| crystal | symmetry | theory | remark | bulk modulus [GPa] | experiment |
|---|---|---|---|---|---|
| Pt3Cd2Cu | P-3m1 | GGA-PBEsol | - | 185 | - |
| WMo2STe5 | Cm | rVV10 | - | 40 | - |
| Pd6Ge2S | P-62m | MACE-MPA-0 (machine-learned potential) | doubtful: it relaxed to a cell whose proportions differ from the given one's by over 8% | 133 | - |
| MgCd3SeTe3 | P3m1 | GGA-PBEsol | - | 42 | - |
| Sr2Cu2GeSi | P4mm | PET-OMat-S (machine-learned potential) | - | 45 | - |
| B2CSe | I-42d | r²SCAN | - | 198 | - |
| La2AgAuIn2Ga4 | C2 | SevenNet-0 (machine-learned potential) | - | 70 | - |
| CaTa2O6 | P4/mmm | PET-OMat-S (machine-learned potential) | - | 199 | - |
| Na3SeO4H | P-43m | GGA-PBEsol | - | 37 | - |
| BaPdGaSi2 | I4mm | PET-OMAD-S (machine-learned potential) | - | 75 | - |
| wurtzite InAs | P63mc | GGA-PBEsol | - | 55 | InAs (F-43m): bulk modulus 58 GPa |
| CsHgBrICl | P21/m | GGA-PBEsol | - | 6 | - |